{"compound": "willemite-II Si3N4", "space_group": "I-43d", "system": "+1% uniaxial strain along [111]", "lab value": "unstrained Si3N4 (amorphous): band gap 5.0 eV (stoichiometric)", "method": "HSE06@PBE", "computed band gap [eV]": 5.51}
{"compound": "mackinawite (iron(II) sulfide)", "space_group": "#129", "system": "using the FeSe cell parameters", "lab value": "unstrained FeS (phase not stated): band gap 0.1 eV", "method": "rVV10", "remark": "doubtful", "computed band gap [eV]": 0.00}
{"compound": "tetragonal ThNi2Si2 (thorium nickel silicide)", "space_group": "#139", "method": "PBEsol", "computed band gap [eV]": 0.00}
{"compound": "hexagonal lithium chloride (LiCl)", "space_group": "#186", "lab value": "LiCl (NaCl structure, Fm-3m): band gap 9.4 eV", "method": "GW (G0W0@PBEsol)", "computed band gap [eV]": 8.62}
{"compound": "MgCd3O4", "space_group": "P-43m", "method": "HSE06@PBE", "computed band gap [eV]": 1.72}
{"compound": "BaAl2SnO6", "space_group": "R32", "method": "PBE", "computed band gap [eV]": 0.37}
{"compound": "rock-salt lithium bromide", "system": "at p = 1 GPa", "lab value": "LiBr (Fm-3m) at ambient pressure: band gap 7.6 eV", "method": "PBEsol", "computed band gap [eV]": 5.01}
{"compound": "Al2Ga2P3As", "space_group": "Pm", "system": "at 2 GPa", "method": "HSE06@PBE", "computed band gap [eV]": 1.90}
{"compound": "monoclinic bismuth selenide (Bi2Se3)", "space_group": "#15", "lab value": "Bi2Se3 (tetradymite, R-3m): band gap 0.27 eV (298 K)", "method": "HSE06@PBE", "computed band gap [eV]": 0.99}
{"compound": "cubic Mg4VN4 (magnesium vanadium nitride)", "space_group": "#215", "system": "-2.4% (001) biaxial strain", "method": "PBEsol", "computed band gap [eV]": 0.00}
{"compound": "hexagonal YAuO2 (yttrium gold oxide)", "space_group": "#194", "method": "HSE06@PBE", "computed band gap [eV]": 3.53}
{"compound": "monoclinic Mg3Zn2CdO6 (magnesium zinc cadmium oxide)", "space_group": "#6", "method": "rVV10", "computed band gap [eV]": 1.12}
{"compound": "monoclinic ordered SnSi0.5Ge1.5N4", "space_group": "#8", "method": "HSE06@PBE", "computed band gap [eV]": 2.34}
{"compound": "ZrPtSSe3", "space_group": "P3m1", "method": "PBE", "computed band gap [eV]": 0.00}
{"compound": "Ge3Si3N8", "space_group": "Cc", "system": "-0.5% biaxial strain in the (100) plane", "method": "PBEsol", "computed band gap [eV]": 3.37}
{"compound": "tetragonal SrY2Si2 (strontium yttrium silicide)", "space_group": "#99", "system": "+2% axial strain along [001] at fixed cross-section", "method": "B3LYP", "computed band gap [eV]": 1.08}